Calculated properties

HSE06 gives AuLi2PSe4 (I-42m) a calculated electronic band gap of 1.76 eV.

r2SCAN predicts that InAlN2 (R-3m) (+2.4% equibiaxial strain in (0001)) (remark: without LO-TO splitting) has a highest Γ-point phonon frequency of 605 cm-1.

r2SCAN predicts that PdSn2 (Fm-3m) has a formation energy of -0.34 eV per atom. Measurements on PdSn2 (I41/acd) find a formation enthalpy of -150 kJ/mol (at 300 K, by direct drop calorimetry).

EAM (force field) predicts that Pt4Cu (I4/m) has a volume per atom of 14.1 Å^3/atom.

PBEsol gives Mo2RuAg (P4mm) a density of states within about 0.2 eV of the Fermi energy of 0.955 states/eV per atom, an avg. Fermi velocity vF of 2.640 10⁵ m/s, an elastic stiffness coefficient c11 of 245.1 GPa, an elastic stiffness coefficient c12 of 245.4 GPa, an elastic stiffness coefficient c13 of 180.6 GPa and an elastic stiffness coefficient c33 of 214.7 GPa.

PBEsol predicts that TaPd (P4/nmm) has a lowest zone-center optical phonon frequency (negative if imaginary) of 133.5 cm-1.

r2SCAN predicts that MgLa2Al (Fm-3m) (remark: without LO-TO splitting) has a highest Γ-point phonon frequency of 201 cm-1.

r2SCAN+rVV10 predicts that PoCl (C2/m) (+2.25% equibiaxial strain in (001)) has a strain energy Es of 5.654 meV atom⁻¹ and a direction-averaged in-plane stress σip (positive for tension) of 1.214 GPa.

PET-MAD-S 1.6 (machine-learned potential) predicts that LiAsF6 (Fm-3m) (on the lattice of LiPF6) (remark: without LO-TO splitting) has a highest Γ-point phonon frequency of 737 cm-1. Measurements on unstrained LiAsF6 (R-3) find a highest zone-centre phonon of 712 cm⁻¹ (powder, infrared absorption).

r2SCAN0 gives LiBSe2 (I-42d) (at 3 GPa) a calculated electronic band gap of 3.53 eV.

PET-OMat-S (machine-learned potential) predicts that Y2AlN3 (Immm) (+1.6% equibiaxial strain in (010)) has a volume per atom of 13.1 Å^3/atom.

PET-OMat-S (machine-learned potential) gives Mo4Rh3Pt (Cmm2) a formation energy of -0.25 eV per atom.

PBEsol predicts that ScCuSSe (P3m1) has a θD from the mean sound velocity of 319.6 K.

rVV10 predicts that PF3 (Ama2) (at 1.5 GPa) (remark: without LO-TO splitting) has a highest Γ-point phonon frequency of 775 cm-1.

DD-RSH-CAM predicts that K4BeP2 (R-3m) has a calculated Eg^dir of 2.598 eV.

HSE06 predicts that Ba3In2O6 (I4/mmm) has a calculated electronic band gap of 2.10 eV. Experiment gives it a band gap of 2.8 eV (tetragonal, powder).